Computed values

formula; symmetry; system; functional; remark; result; measured
SrHfF6; Fm-3m; on the lattice of CaHfF6; PBEsol; -; static dielectric constant 6.4; -
RbGeSbBr6; P312, trigonal; uniaxial [0001] strain of +1%; optB88-vdW; doubtful: it relaxed to a cell whose proportions differ from the given one's by over 8%; "strain energy 0.104 meV atom⁻¹; uniaxial stress (+ tensile, − compressive) 0.092 GPa"; -
Al3GaS3Se3; R3, rhombohedral; -; HSE06; -; "computed direct band gap 2.039 eV; orientationally averaged effective hole mass (harmonic average) 0.841 m_0"; -
Pt2AuCu3; P4/mmm; -; PBEsol; -; lowest optical phonon frequency at Γ (imaginary shown as negative) 85.95 1/cm; -
MgCd2Se2Te; Cm; -; HSE06; -; atomic volume 30.4 A^3/atom; -
RbSnInBr5Cl; P1; -; evGW0@r²SCAN; -; computed band gap 4.20 eV; -
Ga2AlAs3; P6_3mc, hexagonal; -; TASK; -; computed band gap 1.82 eV; -
TaPtRhZn; I-4m2, tetragonal; -; r²SCAN; -; intrinsic resistivity at 300 K 25.0 μΩ-cm; -
GaAlNAs; P3m1, trigonal; at 6 GPa; TM; -; computed band gap 0.00 eV; -
InAlPSb; Pmm2, orthorhombic; -; TASK; -; computed band gap 1.00 eV; -
Ag2CdSiSe4; Pmn2_1, orthorhombic; -; PET-OMat-S (machine-learned potential); -; atomic volume 26.5 A^3/atom; -
InAl3N4; R3m; +1.2% biaxial strain in the (0001) plane; DD-r²SCANH; -; computed band gap 3.06 eV; -
CsRbLi2Te2; P4mm, tetragonal; -; r²SCAN+D3(BJ)-ATM; -; "lowest optical phonon frequency at Γ (imaginary shown as negative) 53.31 1/cm; average electronic part of the relative permittivity 4.212; orientationally averaged refractive index in the long-wavelength limit 2.052; birefringence Δn (ne − no) -0.080"; -
Cs2K2TiTe4; C222; -; DD-RSH-CAM; -; computed direct band gap 3.781 eV; -
Rb2LiIrCl6; I4/m, tetragonal; -; r²SCAN; doubtful; static dielectric constant 12.5; -
BeZn4S5; R3m, rhombohedral; -; r²SCAN; -; computed band gap 3.05 eV; -
InGa5P3Sb3; P3m1; on the lattice of InGa5P3As3; PBEsol; -; DOS near EF (about ±0.4 eV) 0.152 states/eV per atom; -
Li3YAs2; P-3m1, trigonal; -; PET-OMat-S (machine-learned potential); -; formation energy from the elements -1.01 eV/atom; -
VRu2Zn; P4/mmm; -; vdW-DF3-opt2; -; compression modulus 232 GPa; -
Co2Si; Fm-3m; +2% biaxial strain in the (001) plane, other dimensions held; WC; -; "DOS near EF (about ±0.2 eV) 1.503 states/eV per atom; mean magnitude of the group velocity on the Fermi surface 2.867 10⁵ m/s; spin polarization near EF -37.29 %; largest local magnetic moment (spin contribution) 0.263 μ_B"; -
Ba2SrWO6; Fm-3m, cubic; -; PBEsol; without LO-TO splitting; maximum zone-center phonon frequency (no LO-TO splitting) 842 1/cm; -
Si2GeSn; Cm; -; HSE06; -; formation energy from the elements 0.20 eV/atom; -
Ti4AuZnC2; P-6m2, hexagonal; -; AM05; -; formation energy from the elements -0.62 eV/atom; -
L12 Fe3Pt; -; -; AM05; -; atomic volume 12.3 A^3/atom; volume = 14.49 Å³/atom (diffraction)
NiGeO3; R-3; -; HSEsol; -; atomic volume 9.3 A^3/atom; -
ordered CdS0.75Se0.25; I4/mmm, tetragonal; -; HSE06; -; lowest optical phonon frequency at Γ (imaginary shown as negative) 49.35 1/cm; -
Nb5Fe; P4/mmm; +0.8% biaxial strain in the (001) plane; LDA; -; computed band gap 0.00 eV; -
La2OSe2; Ibam, orthorhombic; -; LDA; -; atomic volume 23.2 A^3/atom; -
BaSrCuSb2; Cmc2_1, orthorhombic; -; MACE-MPA-0 (machine-learned potential); -; "shear modulus (VRH average) 12.95 GPa; E_VRH 31.92 GPa; Poisson's ratio νH in the Hill approximation 0.232; speed of sound (longitudinal, polycrystalline) 2.683 km s⁻¹; polycrystalline transverse sound velocity 1.585 km s⁻¹; elastic Debye temperature θD 160.9 K"; -
Hf2S3Se; Pm; -; CAM-B3LYP; -; computed direct band gap 4.398 eV; -
germanium disulphide; P3_121, trigonal; (0001)-plane biaxial strain: +1.5%, cell clamped out of plane; optB88-vdW; -; computed direct band gap 1.696 eV; -
MoNi3Al2; P4/mmm, tetragonal; -; PET-OMat-S (machine-learned potential); -; lowest optical phonon frequency at Γ (imaginary shown as negative) 124.3 1/cm; -